Simulation summary

DFT-PBEsol gives W2Pd3Pt3 [C222] (remark: without LO-TO splitting) a maximum zone-center phonon frequency (no LO-TO splitting) of 232 cm-1.

GAM gives ScZr3Cu4 [P4/mmm] a DOS within ~0.4 eV of E$_{F}$ of 1.159 states/eV per atom.

r²SCAN+rVV10 gives SnSiC$_{2}$ [Pmm2] a DOS within ~0.2 eV of E$_{F}$ of 0.303 states/eV per atom.

DFT-r2SCAN predicts that YSc$_{2}$AlN$_{4}$ [Cm] has an orientationally averaged effective hole mass (harmonic average) of 0.506 m0, a Voigt–Reuss–Hill shear modulus of 122.5 GPa, a Hill-averaged Young's modulus of 300.2 GPa, a VRH Poisson's ratio of 0.225 and a longitudinal sound speed in the polycrystalline material of 8.595 km/s.

SevenNet-0 (machine-learned potential) gives Ru$_{3}$Ga [Pm$\bar{3}$m] a bulk modulus B of 254 GPa.

DFT (LDA) gives Au$_{8}$InSn$_{2}$ [C2/m] ((001) biaxial strain, ε$_{∥}$ = -2.25%, ε$_{⊥}$ = 0) a DOS within ~0.4 eV of E$_{F}$ of 0.312 states/eV per atom.

DD-r²SCANH predicts that wolframite-type MgMoO4 [P2/c] has a calculated minimum vertical band gap of 4.566 eV and a median of the optical transition energies of 8.589 eV. Experimentally, MgMoO4 (C2/m) has an optical gap of 4.97 eV (the energy at which the edge's Urbach tails converge, from 100 to 500 K, by optical absorption, on a single crystal).

DFT-r2SCAN predicts that Lu2Mo2C3 [C2/m] (+1.5% biaxial strain in the (001) plane, other dimensions held) has a DOS within ~0.2 eV of E$_{F}$ of 0.312 states/eV per atom, a total energy per atom referenced to zero strain of 7.856 meV atom⁻¹ and an average of the two in-plane principal stresses (tension taken as positive) of 6.182 GPa.